Computed values

Crystal; Space group; System; Theory; Remark; Result; measured
(10-10)-oriented hexagonal TaIrCo surface; P6_3/mmc, #194; film thickness 7.3 Å; DFT-HSE06; -; calculated band gap 0.00 eV; -
orthorhombic Pb8Mg2TeS5Se4; Amm2, #38; -; DFT-r2SCAN; -; formation energy per atom -0.75 eV per atom; -
orthorhombic Cu5Au3In; Imm2, #44; -; DFT-r2SCAN; -; incompressibility 140 GPa; -
PdZn5; -; (010) film, ~12 Å thick, outermost Zn replaced by Cd; DFT-r2SCAN; -; calculated band gap 0.00 eV; -
(110)-oriented tetragonal MoNiCu2 surface; P4mm, #99; film thickness 3.7 Å; DFT-r2SCAN; -; "mean nearest-neighbour (NN) spacing 2.415 angstrom; slab thickness d between the centres of the outermost atoms 1.810 angstrom; shortest nearest-neighbor distance 2.392 angstrom"; -
(010)-oriented monoclinic LaCoC surface; P2_1/c, #14; film thickness 6.2 Å; DFT-HSE06; -; calculated direct band gap 0.574 eV; -
HfPdIn; P-62m; (10-10) surface, 13.1 Å film; DFT (LDA); -; mean density of states in a window of roughly ±0.2 eV centred on EF 0.708 states/eV per atom; -
Sr2Bi2O7; Imma; -; RS-DDH; -; "calculated largest Eg near the Fermi energy 2.257 eV; calculated E_LUMO − E_HOMO 2.257 eV"; -
tetragonal Mg4La3; I4/mmm, #139; neutral lanthanum interstitial (La_{i}), 35-atom supercell; DFT-HSE06; -; mean density of states in a window of roughly ±0.4 eV centred on EF 0.663 states/eV per atom; -
Ba2AuSb; Fm-3m; (110) surface, 5.7 Å film; HISS; -; electron affinity 2.33 eV; -
orthorhombic Pb2SBr2; Cmcm, #63; sheet, 1-layer slab; r²SCAN+rVV10; -; electron affinity 3.27 eV; -
Cd3HgZn2Te6; Pm; neutral Te vacancy (next to 2 Cd, 1 Hg and 1 Zn), 24-atom cell, from the pure elements; WC; doubtful: it includes the strain energy of another functional's geometry; defect formation enthalpy ΔHf 2.05 eV; -
(010)-oriented monoclinic Ge3Se2Te surface; P2_1/m, #11; film thickness 10.1 Å; HISS; -; electron affinity 4.21 eV; -
15R-ZnS; -; substitutional antimony impurity at the sulfur site (Sb_{S}) (site 4 of 5), 20% Sb-doped; DFT-PBEsol; -; "lattice parameter a 3.804 angstrom; unit cell dimension c 49.12 angstrom; avg. dopant–NN distance (4 neighbors) 2.609 angstrom; relative change in volume per atom 6.637 %"; -
Na4RuH6; R-3c; Mn substituting for Ru, 1 in 4; DD-PBE0; doubtful: the run may have ended in a false, metastable or unconverged electronic or spin state; "calculated largest Eg near the Fermi energy 2.567 eV; calculated E_LUMO − E_HOMO 0.000 eV"; -
(100)-oriented tetragonal Ta2WB2 surface; P4/mbm, #127; film thickness 9.1 Å; AM05; -; E_vac − EF 3.77 eV; -
hexagonal TiS; P-6m2, #187; substitutional rhenium impurity at the titanium site (Re_{Ti}), 1 of 18 replaced; SCAN+rVV10; -; mean density of states in a window of roughly ±0.4 eV centred on EF 0.374 states/eV per atom; -
orthorhombic Pd3ZnO6; Cmmm, #65; neutral palladium-site vacancy (V_{Pd}) (6-fold site), 40-atom supercell; DFT-r2SCAN; -; "mean outward relaxation of the nearest neighbours around the defect 0.163 angstrom; maximum atomic displacement in the host lattice 0.305 angstrom"; -
trigonal Ba3Sc2NbO9; P-3m1, #164; neutral barium-site vacancy (V_{Ba}) (site 2 of 2), 30-atom supercell; BEEF-vdW; -; mean density of states in a window of roughly ±0.4 eV centred on EF 0.753 states/eV per atom; -
CdZn5S2Se4; P3m1; P substituting for Se (site 1 of 4), 1 in 12; PET-OMAD-S (machine-learned potential); -; ΔE_sub 1.65 eV; -
alpha-PbO2-type GeO2; Pbcn, #60; substitutional sodium impurity at the germanium site (Na_{Ge}), 1 of 16 replaced; DFT-HSE06; -; "calculated largest Eg near the Fermi energy 1.814 eV; calculated E_LUMO − E_HOMO 1.489 eV; M_tot per cell 3 μB; highest spin magnetic moment among all atomic sites 0.674 μB"; undoped GeO2 (rutile, P42/mnm): band gap 4.68 eV (10 K, optical absorption)
(110)-oriented tetragonal CrNi5Zn4 surface; P4/mmm, #123; film thickness 3.6 Å; DFT-HSE06; -; calculated band gap 0.00 eV; -
orthorhombic SiTe; Cmc2_1, #36; sheet, 3 layers thick; rVV10; -; calculated direct band gap 0.216 eV; -
orthorhombic Fe2Pd6Cu; Fmmm, #69; -; optB88-vdW; -; "mean density of states in a window of roughly ±0.2 eV centred on EF 0.816 states/eV per atom; spin polarization near EF -65.38 %; highest spin magnetic moment among all atomic sites 3.204 μB"; -